compound & space group & system & theory & remark & result & lab value \\
\hline
Mn$_2$WMgB$_4$ & Pmmm & - & HSE06 hybrid DFT & - & formation energy 0.2 eV per atom & - \\
Cr$_6$HfGe$_6$ & P6/mmm & - & DFT (PBE) & - & largest spin moment on one atom 0.000 μB & - \\
V$_2$N & P4$_2$/mnm & - & r2SCAN meta-GGA & - & lattice constant a 4.708 Å; lattice constant c 2.857 Å; density 6.079 g/cm³; mean distance to the nearest neighbour 1.948 Å & V2N (hexagonal, P-31m): density = 5.99 g/cm³ (theoretical density) \\
Ti$_3$Ta$_2$C$_2$N$_3$ & P3m1 & - & RPA@r2SCAN & - & formation energy -0.9 eV per atom & - \\
Mg$_5$Hg$_3$S$_7$Se & P3m1 & (0001)-plane biaxial strain: +2% & rSCAN & - & hole mass (harmonic mean over directions) 0.425 m_e & - \\
In$_2$Ir & Fm$\bar{3}$m & - & vdW-DF2 & - & density of states within about 0.2 eV of the Fermi level 0.549 states/eV per atom; mean Fermi velocity 7.430 10⁵ m/s; shear modulus (Hill average) 21.28 GPa; Young's modulus (Hill average) 58.42 GPa; elastic constant C11 105.7 GPa; elastic constant C12 61.73 GPa & - \\
Cr$_6$V$_7$ & R$\bar{3}$m & (0001)-plane biaxial strain: +4.5% & DFT (PBEsol) & - & energy relative to the unstrained cell 46.70 meV/atom; mean in-plane stress, positive in tension 13.03 GPa & - \\
In$_2$Sb$_2$S$_3$Te$_3$ & P2/m & - & BEEF-vdW & doubtful & density of states within about 0.2 eV of the Fermi level 0.289 states/eV per atom & - \\
SeBr3 & Cm & at 3 GPa & GLLB-SC & - & calculated smallest direct gap 2.679 eV & - \\
CuSi$_2$ & Fm$\bar{3}$m & - & SCAN & - & formation energy 0.3 eV per atom & - \\
Co$_6$MoTi & P$\bar{6}$m2 & (0001)-plane biaxial strain: -1% & SCAN & - & density of states within about 0.2 eV of the Fermi level 0.726 states/eV per atom & - \\
B1 YN & - & (111)-plane biaxial strain: -1% & HSE06 hybrid DFT & - & calculated smallest direct gap 1.463 eV; energy relative to the unstrained cell 3.680 meV/atom; mean in-plane stress, positive in tension -4.116 GPa & unstrained YN (Fm-3m): smallest direct gap = 1.45 eV (powder, optical absorption edge) \\
Ti$_2$LaBaN$_5$ & P4/mmm & keeping the BaLaTi$_2$O$_5$ lattice & DFT (PBEsol) & - & density of states within about 0.2 eV of the Fermi level 0.597 states/eV per atom; shear modulus (Hill average) 84.02 GPa; Young's modulus (Hill average) 219.8 GPa; elastic constant C11 324.9 GPa; elastic constant C12 150.8 GPa; elastic constant C13 130.9 GPa & - \\
V$_2$Hf$_3$O$_{10}$ & R$\bar{3}$m & - & DFT (PBEsol) & - & formation energy -3.0 eV per atom & - \\
Cd$_3$Ir$_2$Sc$_3$ & P$\bar{6}$2m & - & HSE06 hybrid DFT & without LO-TO splitting & highest zone-center phonon 275 cm⁻¹ & - \\
AsTe$_2$ & C2/m & - & HSE06 hybrid DFT & - & calculated band gap 0.0 eV & - \\